Calculated properties

HSE06 predicts that ordered Bi2Se1.5Te1.5 (space group Pm) (biaxially strained by +0.5% in the (001) plane) has a computed Eg (direct) of 1.101 eV. PBE0 predicts that rhombohedral tetraaluminium tricarbide (space group R-3m) (biaxially strained by +3% in the (0001) plane) has a computed Eg (direct) of 3.514 eV. GW (G0W0 from PBEsol) gives antifluorite Li2Te (space group Fm-3m) (at 2 GPa) a computed Eg (direct) of 4.814 eV. PBE predicts that O6SnSr2Zr (space group Fm-3m) has a computed Eg (direct) of 3.937 eV. HSE06@PBE gives InGaAl2N4 (space group P-42m) a computed Eg (direct) of 3.259 eV. GW (G0W0 from PBE) predicts that rock-salt sodium fluoride (+2% biaxial strain in (001), no Poisson relaxation) has a computed Eg (direct) of 10.62 eV. Measurements on unstrained NaF (Fm-3m) find a band gap of 11.5 eV (approximate value). HSE06 gives O2SnZn (space group Pmma) a computed Eg (direct) of 0.679 eV. WC gives alpha-PbO2-type GeO2 (space group Pbcn) a computed Eg (direct) of 1.312 eV. Experimentally, GeO2 (rutile, P42/mnm) has a band gap of 4.68 eV (10 K, optical absorption). PBEsol gives CO2 (space group Ima2) a computed Eg (direct) of 7.106 eV. rev-vdW-DF2 predicts that HfO8Sn3 (space group C222) (biaxially strained by -0.75% in the (001) plane) has a computed Eg (direct) of 2.531 eV. PBE predicts that Sn2GeSiO8 (space group P2/m) (+2.25% biaxial strain in the (001) plane, other dimensions held) has a computed Eg (direct) of 0.646 eV. r²SCAN predicts that skutterudite iridium triantimonide (-2.4% [111] uniaxial strain) has a computed Eg (direct) of 0.353 eV. PBE+D4 gives ordered Hg0.5Zn0.5Te (space group P-4m2) (-2.25% [110] uniaxial strain) a computed Eg (direct) of 0.167 eV. r²SCAN gives MoSSe3Ti (space group P3m1) (cell parameters taken from WMoSSe3) (remark: doubtful: the gap is so narrow that the bands may be crossed or inverted) a computed Eg (direct) of 0.530 eV. PBEsol predicts that ferroelectric lithium metatantalate (space group R3c) (relaxed from R3c) has a computed Eg (direct) of 3.703 eV. Experiment gives LiTaO3 (R3c) a smallest direct gap of 4.9 eV (298 K). r²SCAN+D3(BJ) predicts that wurtzite aluminium antimonide has a computed Eg (direct) of 1.410 eV. Experiment gives AlSb (cubic) a smallest direct gap of 2.3 eV (4.2 K, at the Γ point).